{"formula": "stishovite (SiO2)", "sg": "P42/mnm", "case": "(100) surface, 8.5 Å film", "xc": "HSE06@PBE", "electron affinity [eV]": 3.50, "experiment": "SiO2 (amorphous): electron affinity = 0.9 eV (300 K, approximate)"}
{"formula": "ordered Sc0.5In0.5N", "sg": "C2, #5", "xc": "PBE", "remark": "doubtful", "hole mass (harmonic mean over directions) [m_e]": 1.518}
{"formula": "Al2CS", "sg": "R3m", "case": "(11-20) surface, 6.9 Å film", "xc": "r2SCAN", "ionization energy [eV]": 4.99}
{"formula": "(110) gallium niobate surface", "sg": "C2/m, #12", "case": "film 10.8 angstroms in thickness", "xc": "PBE", "remark": "doubtful: it includes the strain energy of another functional's geometry", "surface energy [J/m2]": 0.64}
{"formula": "zinc metasilicate", "sg": "Imm2, #44", "case": "P on the O site (site 3 of 4), 1-in-30 replacement", "xc": "SevenNet-0 (machine-learned potential)", "substitution energy [eV]": 4.74}
{"formula": "Si3H", "sg": "P-3m1, #164", "case": "free-standing 2D crystal, 1 ML", "xc": "HSEsol", "calculated smallest direct gap [eV]": 2.096}
{"formula": "lead iodide", "sg": "P4_2/mnm, #136", "xc": "PBEsol", "volume [Å³/atom]": 44.9, "experiment": "PbI2 (R-3m): volume = 41.84 Å³/atom (diffraction)"}
{"formula": "(001) ordered PdTe0.5S1.5 surface", "sg": "P2_1, #4", "case": "film 12.4 angstroms in thickness", "xc": "r2SCAN", "remark": "doubtful: the cells may differ in a second way, such as a distortion that only some of them made, so their differences needn't come from the stated change", "work function [eV]": 4.86}
{"formula": "PdTa2S4Se2", "sg": "Cm, #8", "case": "Hf on the Ta site (next to 3 S and 4 Se), with 16.7% hafnium", "xc": "PBE+D3(BJ)", "remark": "doubtful", "density of states within about 0.4 eV of the Fermi level [states/eV per atom]": 0.205}
{"formula": "ordered GaAs0.5Sb0.5", "sg": "P3m1, #156", "xc": "PBE", "volume [Å³/atom]": 26.8}
{"formula": "(001) rutile titanium dioxide surface", "sg": "P4_2/mnm, #136", "case": "film 7.4 angstroms in thickness", "xc": "r2SCAN", "calculated smallest direct gap [eV]": 2.027, "experiment": "bulk TiO2 (rutile, P42/mnm): smallest direct gap = 3.2 eV"}
{"formula": "SnSi3", "sg": "R3m", "case": "Co substituting for Si (next to 3 Si and 1 Sn), 1 in 21", "xc": "PBEsol", "substitution energy [eV]": 1.40}
{"formula": "In3As2Sb", "sg": "Imm2", "xc": "PBEsol", "calculated band gap [eV]": 0.00}
{"formula": "Sn2S3Te", "sg": "P3m1", "xc": "r2SCAN", "density of states within about 0.4 eV of the Fermi level [states/eV per atom]": 0.227}
{"formula": "Mg2GeSiO6", "sg": "R3", "case": "neutral Ge vacancy, 40-atom cell", "xc": "LDA", "net spin moment of the cell [μB]": 3.999, "largest spin moment on one atom [μB]": 0.452}
{"formula": "Sb3Al3P2As4", "sg": "Cm, #8", "xc": "MACE-MPA-0 (machine-learned potential)", "elastic Debye temperature [K]": 247.2}